DFT results

Sc5Bi in Cmmm, (010) surface, 7.0 Å film | r2SCAN meta-GGA | average nearest-neighbor distance ⟨d<sub>NN</sub>⟩: 3.179 Å | separation of the film's two opposite outermost atomic planes: 4.718 Å | smallest interatomic separation: 3.179 Å
(1 0 1) tetragonal Nb<sub>2</sub>Rh surface in #140, 4.0 Å slab | HISS | average DOS within approximately ±0.2 eV of the Fermi level: 0.770 states/eV per atom
orthorhombic AsGa<sub>4</sub>NP<sub>2</sub> in #25, neutral As vacancy defect (VAs), periodic cell with 32 atoms | mBEEF | calculated HOMO-LUMO gap: 0.000 eV
trigonal bismuth phosphate, Sb incorporated on the P sublattice (SbP), on 1 of 6 sublattice sites | SevenNet-l3i5 (machine-learned potential) | substitution energy: 4.95 eV
(0 0 1) tetragonal AsTi<sub>2</sub> surface in #139, 21.1 Å slab | BEEF-vdW | surface energy per unit area: 1.60 J m-2
hexagonal Cd<sub>2</sub>S<sub>3</sub>Zn in #186, Hg incorporated on the Zn sublattice (HgZn), on 1 of 6 sublattice sites | GW (G0W0 from PBEsol) | calculated largest E<sub>g</sub> near the Fermi energy: 1.919 eV | calculated HOMO-LUMO gap: 1.919 eV
hexagonal CaIrO<sub>3</sub> (calcium iridate) in #182, N incorporated on the O sublattice (NO), on 1 of 18 sublattice sites | r2SCAN meta-GGA | average DOS within approximately ±0.4 eV of the Fermi level: 0.352 states/eV per atom
cubic CuF<sub>3</sub> (copper(III) fluoride) in #204, neutral interstitial F (F<sub>i</sub>), periodic cell with 32 atoms | r2SCAN+D4 (remark: doubtful: the cells may differ in a second way, such as a distortion that only some of them made, so their differences needn't come from the stated change) | average DOS within approximately ±0.4 eV of the Fermi level: 0.420 states/eV per atom
rhombohedral MnS<sub>2</sub> (manganese disulfide) in #166, 2D form, number of layers: 1 | rVV10 | work function φ: 5.87 eV
AlB2-type TaB2 in P6/mmm | WC | average DOS within approximately ±0.4 eV of the Fermi level: 0.316 states/eV per atom
TiAl2 in Pmmn | r2SCAN meta-GGA | average DOS within approximately ±0.2 eV of the Fermi level: 0.633 states/eV per atom
ZrTiMoIr in F-43m, neutral H interstitial, 32-atom cell | HSE06 hybrid DFT | average DOS within approximately ±0.4 eV of the Fermi level: 0.534 states/eV per atom
InAl2As3 in P1, neutral As vacancy (site 4 of 6), 24-atom cell | DFT-LDA | calculated HOMO-LUMO gap: 0.000 eV
tetragonal GaMnPd<sub>14</sub> in #123, neutral Pd vacancy defect (VPd) (site 4 of 5), periodic cell with 32 atoms | r2SCAN meta-GGA (remark: doubtful) | net spin magnetic moment per cell: 12.88 μ_B
trigonal Co<sub>7</sub>CuNi<sub>2</sub> in #156 | LDA (VWN) | average DOS within approximately ±0.4 eV of the Fermi level: 1.025 states/eV per atom | near-E<sub>F</sub> spin polarization: -55.12 % | maximum local spin moment: 1.632 μ_B
(1 0 0) tetragonal Br<sub>2</sub>Cl<sub>4</sub>Cs<sub>2</sub>Ir surface in #139, 3.7 Å slab | r2SCAN+SOC (remark: doubtful) | surface energy per unit area: 0.15 J m-2
MgO in Fm-3m, Re substituting for Mg, 1 in 27 | BEEF-vdW | net spin magnetic moment per cell: 0.999 μ_B | maximum local spin moment: 0.787 μ_B
Ti2Nb2GaC3 in P63/mmc | PET-OMat-S (machine-learned potential) | polycrystalline shear modulus in the Voigt-Reuss-Hill approximation: 118.4 GPa | Hill-averaged Young's modulus: 292.1 GPa | elastic constant C<sub>11</sub>: 350.6 GPa | elastic constant C<sub>12</sub>: 110.6 GPa | elastic constant C<sub>13</sub>: 109.8 GPa | elastic constant C<sub>33</sub>: 290.8 GPa
(10-10) trigonal Ag<sub>2</sub>IrY<sub>3</sub> surface in #164, 12.8 Å slab | DFT (PBEsol) | average DOS within approximately ±0.2 eV of the Fermi level: 0.731 states/eV per atom
cubic C<sub>6</sub>Cr<sub>23</sub> in #225, Sc incorporated on the Cr sublattice (ScCr) (12-fold site), on 1 of 23 sublattice sites | DFT-LDA | substitution energy: 0.18 eV
tetragonal O<sub>4</sub>V<sub>2</sub>Zn | DFT-LDA | average DOS within approximately ±0.4 eV of the Fermi level: 0.645 states/eV per atom | maximum local spin moment: 1.474 μ_B; vs measured: ordered moment = 0.65 μB (for V, 1.8 K, neutron powder diffraction)
B3 beryllium selenide | HSE06 hybrid DFT | atomic volume: 17.0 Å³ per atom
trigonal MoSe<sub>4</sub>V in #164 | rVV10 | length of lattice vector a: 3.366 Å | lattice parameter c: 25.91 Å
tetragonal As<sub>2</sub>Mn<sub>3</sub>O<sub>2</sub>Sr<sub>2</sub> in #139 | DFT (PBEsol) | average DOS within approximately ±0.2 eV of the Fermi level: 0.474 states/eV per atom | near-E<sub>F</sub> spin polarization: -15.93 % | maximum local spin moment: 3.269 μ_B; vs measured: ordered moment = 3.5 μB (for Mn, 4 K, neutron powder diffraction)
HgTl2SnI4 in C2/m, neutral Sn-on-I antisite (4-fold site), 24-atom cell | EV93 (remark: doubtful) | calculated largest E<sub>g</sub> near the Fermi energy: 0.503 eV | calculated HOMO-LUMO gap: 0.153 eV
(1 0 0) orthorhombic Bi<sub>2</sub>Co<sub>2</sub>ScTa surface in #31, 6.4 Å slab | DFT (PBEsol) | calculated band gap: 0.00 eV
(11-20) rhombohedral AsIn<sub>4</sub>P<sub>3</sub> surface in #160, 4.2 Å slab | r2SCAN meta-GGA | calculated smallest valence-to-conduction band gap at the same k-point: 2.130 eV
tetragonal Co<sub>3</sub>Rh<sub>3</sub>TiW in #115, neutral W-on-Co antisite defect (WCo) (next to 2 Co, 6 Rh, 2 Ti and 2 W), periodic cell with 32 atoms | r2SCAN+rVV10 | average DOS within approximately ±0.4 eV of the Fermi level: 0.711 states/eV per atom
cubic Ca<sub>6</sub>O<sub>8</sub>Sn in #225 | evGW0@PBEsol | calculated largest E<sub>g</sub> near the Fermi energy: 5.189 eV | calculated HOMO-LUMO gap: 5.189 eV
InGaS2 in C2/c, (001) surface, 11.9 Å film | r2SCAN+SOC | surface energy per unit area: 0.47 J m-2
(1 1 1) L12 CrPt<sub>3</sub> surface in #221, 8.9 Å slab | MVS | near-E<sub>F</sub> spin polarization: 42.76 % | maximum local spin moment: 3.700 μ_B
orthorhombic C<sub>8</sub>Ta<sub>5</sub>Ti<sub>3</sub> in #21, Mg incorporated on the Ti sublattice (MgTi) (site 2 of 2), on 1 of 6 sublattice sites | MACE-MPA-0 (machine-learned potential) | substitution energy: 2.58 eV